Q: What does PBE+D3 give for Ga4S3Se (P3m1, trigonal) (+1.5% biaxial strain in the (0001) plane)?
A: The mean electron effective mass is 0.16 m_e.

Task: estimate the GGA-PBEsol result for C2N4Si (Pm, monoclinic).
Answer: volume 8 Å³/atom

Task: estimate the GGA-PBE result for AlLa2Pb2Pt (Imm2, orthorhombic).
Answer: density 9.014 g/cm³, mean distance to the nearest neighbour 2.917 Å, lattice constant a 4.450 Å, lattice constant b 4.479 Å, lattice constant c 16.90 Å and mean distance from the Pb site to its 3 nearest neighbours 2.703 Å

Task: estimate the HSE06@PBE result for BaO3PdSr (Imm2, orthorhombic) (at 3 GPa).
Answer: theoretical smallest direct gap 2.462 eV

Q: What does rev-vdW-DF2 give for ReS4W (P-6m2, hexagonal) (at 3 GPa)?
A: The lattice constant a is 3.132 Å, the lattice constant c is 11.88 Å, the density is 8.194 g/cm³, the mean distance to the nearest neighbour is 2.405 Å, the shortest distance from W to its first shell of neighbours is 2.407 Å and the longest distance from W to its first shell of neighbours is 2.407 Å.

Task: estimate the GGA-PBE result for CuO2 (Fd-3m, cubic).
Answer: volume 12 Å³/atom
In experiments on CuO2 (Fmmm), the volume is 18.93 Å³/atom (diffraction).

Q: What does PBE+SOC give for AlC2Nb3 (P63/mmc, hexagonal)?
A: The density of states within about 0.4 eV of the Fermi level is 0.290 states/eV per atom.

Task: estimate the LDA result for CaCu5-type YCu5 (P6/mmm).
Answer: volume 14 Å³/atom
In experiments on YCu5 (P6/mmm), the volume is 14.81 Å³/atom (diffraction).

Task: estimate the MACE-MPA-0 (machine-learned potential) result for Li4TiS4 (I-42m).
Answer: formation energy -1.3 eV/atom

Q: What does rev-vdW-DF2 give for Al3B5N8 (Imm2, orthorhombic) (remark: doubtful)?
A: The hole mass (harmonic mean over directions) is 1.137 m_e.

Q: What does rVV10 give for MoSe8W3 (P-6m2, hexagonal)?
A: The elastic constant C13 is 14.05 GPa, the elastic constant C33 is 55.74 GPa, the elastic constant C44 is 14.30 GPa and the Poisson's ratio (Hill average) is 0.233.

Task: estimate the GGA-PBEsol result for 24R-CSi.
Answer: lattice constant a 3.081 Å, lattice constant c 60.44 Å, density 3.216 g/cm³, mean distance to the nearest neighbour 1.887 Å, shortest distance from Si to its first shell of neighbours 1.886 Å and longest distance from Si to its first shell of neighbours 1.894 Å
Measurements on it find a = 3.073, c = 52.78 Å (21R, 300 K). Measurements on CSi (phase not stated) find a density of 3.17 g/cm³ (293 K).

Q: What does vdW-DF-C09 give for SnGeSeTe (Pmn21) (remark: doubtful: the gap is so narrow that the bands may be inverted)?
A: The hole mass (harmonic mean over directions) is 0.206 m_e.

Task: estimate the r²SCAN result for Ba5Nb2O15V2 (P-3m1, trigonal).
Answer: largest spin moment on one atom 0.000 μB

Task: estimate the GGA-PBE result for a 2D sheet of HfMoS4.
Answer: work function 6.3 eV

Q: What does PW91 give for BrCs4I3 (Im-3m, cubic) (at 1.5 GPa)?
A: The volume is 44 Å³/atom.

Q: What does GGA-PBEsol give for LaVO3 (Pm-3m) (remark: not the ground state)?
A: The density of states within about 0.2 eV of the Fermi level is 0.554 states/eV per atom and the spin polarisation near the Fermi level is 23.22 %.

Task: estimate the GGA-PBE result for Ga4NP3 (Cm, monoclinic) (-1.2% biaxial strain in the (010) plane).
Answer: longest distance from Ga to its first shell of neighbours 2.408 Å and strain normal to the (010) plane 0.720 %

Q: What does rVV10 give for Se3SiZn (Cm, monoclinic) (at 1.5 GPa)?
A: The volume is 23 Å³/atom.

Task: estimate the r2SCAN+rVV10 result for S6Se2TaW3 (Imm2, orthorhombic) (remark: doubtful: it includes the strain energy of another functional's geometry).
Answer: formation energy -0.9 eV/atom

Task: estimate the GGA-PBE result for Ge3Sn3N8 (Pm).
Answer: shortest distance from N to its first shell of neighbours 1.855 Å and longest distance from N to its first shell of neighbours 2.091 Å

Task: estimate the r²SCAN result for CoF6NiZn (P42nm, tetragonal).
Answer: net magnetic moment 0.1 μB/atom

Q: What does SevenNet-l3i5 (machine-learned potential) give for Lu2MgO6Ti (P4/mmm, tetragonal) (on the lattice of MgLa2TiO6) (remark: without LO-TO splitting)?
A: The highest zone-center phonon frequency is 733 cm-1.

Q: What does EAM (force field) give for Ni3Pb2 (R-3m)?
A: The volume is 19 Å³/atom.